PdNi3GeSi3 (space group R3), +1% uniaxial strain along [11-20] / SevenNet-0 (machine-learned potential) / volume 12.5 Å3/atom
TiAl2 (space group I41/amd), +0.75% biaxial strain in the (001) plane / LAK / calculated bandgap 0.00 eV
AgZnGaSe3 (space group Cm), +1.5% strain along the [010] axis, no transverse cell relaxation / DFT (PBEsol) / density of states within about 0.2 eV of the Fermi energy 0.026 states/eV per atom / strain energy 1.457 meV/atom / stress along the uniaxial loading direction (positive for tension) 1.301 GPa
PdSi (space group Pm-3m) / DFT (PBEsol) / volume 13.8 Å3/atom; vs observed: PdSi (Pnma): volume = 14.65 Å³/atom (diffraction)
BaSrCu2O8 (space group P1) / DFT (PBEsol) / volume 13.6 Å3/atom
CaHfO3 (space group R-3) / MACE-MPA-0 (machine-learned potential) / incompressibility 125 GPa
bcc Fe (space group Im-3m), +2% isotropic strain within the (110) plane / PBEsol+SOC / density of states within about 0.2 eV of the Fermi energy 0.946 states/eV per atom / largest local magnetic moment (spin contribution) 2.135 μB / highest atom-resolved orbital moment m_L in absolute value 0.047 μB; vs observed: unstrained Fe (Im-3m): ordered moment = 2.18 μB (for Fe, net of 3d and 4s parts, neutron diffraction)
Mg2MnCdSeTe3 (space group Pm), using the Mg2CdHgSeTe3 cell parameters / DFT-LDA / net magnetic moment μ 0.62 μ_B/atom
Sr2CrTaO6 (space group P4/mbm), moments aligned ferromagnetically / TASK / largest local magnetic moment (spin contribution) 2.925 μB
Na2AgCoCl6 (space group P-3m1) / r2SCAN meta-GGA / formation energy per atom -1.20 eV per atom
Ga2TeS (space group R3m) / rev-vdW-DF2 (remark: without LO-TO splitting) / highest Γ-point phonon frequency 294 cm-1
In3AlP2Sb2 (space group Amm2), +1% strain applied along the [100] axis / r2SCAN meta-GGA / strain energy 0.704 meV/atom / stress along the uniaxial loading direction (positive for tension) 0.794 GPa